DFT-r2SCAN run on IrTa2W (space group P4/mmm) (remark: without LO-TO splitting) finished: maximum zone-center phonon frequency (no LO-TO splitting) = 193 cm⁻¹
WC run on PtIn2 (space group Fm-3m) finished: ΔH_f = -0.5 eV/atom
HSE06@PBE run on zinc-blende GaAs (space group F-43m) finished: calculated VBM–CBM gap = 1.2 eV [experimental value: band gap 1.43 eV (zincblende)]
DFT-r2SCAN run on antiperovskite CSc3Sn finished: DOS within ~0.4 eV of E_F = 0.434 states/eV per atom
DFT-PBEsol run on Mg3PbSe4 (space group P-43m), with the lattice vectors of Mg3HgSe4 finished: harmonic average of the effective mass of holes over crystal directions = 0.649 m_0
WC run on rhombohedral antimony (space group R-3m), biaxially strained by -1% in the (10-10) plane (remark: doubtful) finished: DOS within ~0.2 eV of E_F = 0.090 states/eV per atom
DFT (LDA) run on calcium magnesium nitride (space group P-3m1), biaxially strained by -1.6% in the (0001) plane finished: strain energy = 5.898 meV/atom, average in-plane stress (tensile positive) = -4.692 GPa
LDA+SOC run on β-Sn (space group I41/amd), at 3 GPa finished: DOS within ~0.2 eV of E_F = 0.426 states/eV per atom, average band velocity magnitude at E_F = 13.32 10⁵ m/s
DFT-PBEsol run on delafossite CuAlO2 (space group R-3m) finished: theoretical density = 5.124 g/cm3, nearest-neighbor distance averaged over all atoms = 1.869 Å, mean separation ⟨d⟩ between aluminum and its 6 closest neighbors = 1.908 Å [experimental value: density 5.06 g/cm³ (delafossite)]
DFT-PBEsol run on AlPb3 (space group Pm-3m) finished: calculated VBM–CBM gap = 0.0 eV
DFT-PBE run on α-CsCl (space group Pm-3m) finished: G_VRH = 7.45 GPa, Hill-averaged Young's modulus = 19.08 GPa, single-crystal elastic constant C11 = 32.45 GPa, single-crystal elastic constant C12 = 5.45 GPa, single-crystal elastic constant C44 = 4.90 GPa [experimental value: shear modulus 10 GPa (cubic, 293 K, polycrystal average from single-crystal data), Young's modulus 25.17 GPa (CsCl structure, polycrystal, 298 K, Voigt-Reuss-Hill average of single-crystal constants, from single-crystal elastic constants), C11 36.706 GPa (300 K), C12 8.82 GPa (CsCl type, single crystal, 298 K, adiabatic), C44 8.04 GPa (CsCl type, single crystal, 298 K)]
DFT-PBEsol run on wurtzite magnesium sulfide (space group P63mc) (remark: without LO-TO splitting) finished: maximum zone-center phonon frequency (no LO-TO splitting) = 337 cm⁻¹ [experimental value: MgS (Fm-3m): highest zone-centre phonon 240 cm⁻¹ (infrared spectroscopy)]